Calculated properties

With HSEsol, we obtain for NiGdO<sub>2</sub> (P4/mmm) (under 12 GPa) a maximum site-projected spin moment of 6.976 Bohr magnetons. Calculations on In$_{2}$GaAlP$_{4}$ (R3m) (fixed In$_{2}$GaAlAs$_{4}$ cell) with PBEsol yield a direction-averaged hole mass m<sub>h</sub> (harmonic mean) of 0.117 m₀. With PBEsol, we obtain for AlZnCuSc (F-43m) (remark: without LO-TO splitting) a highest-frequency Γ mode without LO–TO splitting of 270 cm-1. With HSE06, we obtain for Au<sub>3</sub>W (Pmmn) a density of states within about 0.2 eV of the Fermi energy of 0.798 states/eV per atom. Calculations on BiTeSe3 (P21/m) with PBEsol yield a mean atomic volume of 30.5 Å³ per atom. Calculations on C<sub>2</sub>H<sub>12</sub>F<sub>6</sub>N<sub>6</sub>Ti (C2/m) (under 8 GPa) with r2SCAN+D3(BJ) (remark: without LO-TO splitting) yield a highest-frequency Γ mode without LO–TO splitting of 3689 cm-1. With SevenNet-l3i5 (machine-learned potential), we obtain for LaInAl2O6 (R32) a mean atomic volume of 10.8 Å³ per atom. Calculations on W<sub>5</sub>V<sub>3</sub> (Im-3m) (+2.4% [111] uniaxial strain) with PBEsol (remark: doubtful) yield an energy difference ΔE with respect to the unstrained lattice of 6.631 meV atom⁻¹. With r2SCAN, we obtain for VNa<sub>3</sub>Te<sub>4</sub> (P-43m) (cell parameters taken from Ag<sub>3</sub>VTe<sub>4</sub>) a direction-averaged hole mass m<sub>h</sub> (harmonic mean) of 1.172 m₀. Calculations on Al<sub>4</sub>AgCo<sub>2</sub>Ir (C2) with MACE-MPA-0 (machine-learned potential) yield an aggregate shear-wave velocity V<sub>S</sub> of 2.650 km s⁻¹ and a θ<sub>D</sub> from elastic constants of 374.1 K. With LAK, we obtain for CaIrO3-type MgGeO<sub>3</sub> a mean atomic volume of 9.3 Å³ per atom. When MgGeO3 (C2/c) is measured, the volume is 10.88 Å³/atom (293 K, diffraction). Calculations on C<sub>30</sub>H<sub>18</sub> (P2<sub>1</sub>/c) with HSE06+D3 (remark: doubtful) yield a m<sub>e</sub>* of 2.44 m₀. Calculations on Au<sub>2</sub>MnIn (Fm-3m) with HSE06 (remark: doubtful: it includes the strain energy of another functional's geometry) yield an enthalpy of formation of -0.28 eV/atom. Calculations on CrV<sub>2</sub>S<sub>4</sub>Se<sub>2</sub> (P3m1) ((0001) biaxial strain, ε = +1.5%) with rev-vdW-DF2 yield a strain perpendicular to the (0001) plane of -0.822 %. With LDA, we obtain for AgRh<sub>3</sub>La<sub>2</sub> (R-3m) (remark: doubtful: it includes the strain energy of another functional's geometry) an enthalpy of formation of -0.52 eV/atom. With HSE06, we obtain for Ga<sub>2</sub>CuAsSe<sub>2</sub> (I-4m2) a computed lowest direct band-gap energy E<sub>dir</sub> of 0.911 eV and a median optical transition energy E<sub>med</sub> of 5.041 eV.